Compound, Space group, experimental value, Theory, Volume [Å³/atom]
palladium(II) selenide, P6_3/mmc, "PdSe (P42/mbc): volume 19.50 Å³/atom (153 K, diffraction)", PET-OMat-S (machine-learned potential), 18.7
rutile-type calcium bromide, -, CaBr2 (Pnnm): volume 32.74 Å³/atom (diffraction), DFT (PBEsol), 32.7
HfMn5As4, Cm, -, DFT (PBEsol), 14.5
Ni4PtFe5, P4/mmm, -, DFT (PBEsol), 11.4
Nb3W2Mo, P3m1, -, DFT (PBE), 16.9
Hf3CoPd2Ge3, Amm2, -, MACE-MPA-0 (machine-learned potential), 16.3
ordered CsI0.5Br0.5, P4/mmm, -, r2SCAN meta-GGA, 54.6
B2 cobalt aluminide, Pm-3m, -, AM05, 11.2
HfZrSi2, P21/m, -, DFT (PBE), 17.4
α-quartz silica, P3_221, volume 12.54 Å³/atom (diffraction), rigid-ion Morse (force field), 12.7
FeNiO2, P4/mmm, -, SevenNet-l3i5 (machine-learned potential), 10.0
WNbTaP3, Amm2, -, r2SCAN meta-GGA, 15.4
AlGaO3, Cm, -, SevenNet-0+D3(BJ) (machine-learned potential), 10.1
HfMoN2, P-6m2, -, DFT (PBEsol), 12.3
V2TiHfO8, Pm, -, SevenNet-l3i5 (machine-learned potential), 17.9
Ru4GeP, P4mm, -, DFT (PBEsol), 13.9
palladium, Fd-3m, Pd (Fm-3m): volume 14.71 Å³/atom (diffraction), EAM (force field), 15.5
Zn2PdPt, Pmmm, -, DFT (PBEsol), 13.9
Bi2Mg2Ca, P-3m1, volume 29.76 Å³/atom (diffraction), PET-MAD-S 1.6 (machine-learned potential), 30.4
AuW, Pm-3m, -, SevenNet-l3i5 (machine-learned potential), 17.0
Pb3ZrHfSnO9, Cm, -, DFT (PBE), 14.8
AlPO4, P21, AlPO4 (P3121): volume 12.86 Å³/atom (diffraction), MACE-MPA-0 (machine-learned potential), 16.4
ZrSeS2, Pm, -, DFT-LDA, 21.1
Ga3In2AlP6, Cm, -, DFT (PBEsol), 22.0
GaInAsSb, R3m, -, DFT (PBE), 29.8
Sn2TlCuP4, C2, -, DFT (PBEsol), 23.5
YLuAl2O6, R32, -, MACE-MPA-0 (machine-learned potential), 10.2
GaAlLa2O6, C2/m, -, DFT (PBE), 11.7
Ga3AlN4, Cm, -, DFT-LDA, 10.8
ZrHf3Sr2Ba2O12, P-1, -, DFT (PBE), 14.4
ordered Sr0.375Ca0.625, I4/mmm, -, MACE-MPA-0 (machine-learned potential), 46.9
Nb2TaK3O9, Cmmm, -, MACE-MPA-0 (machine-learned potential), 13.3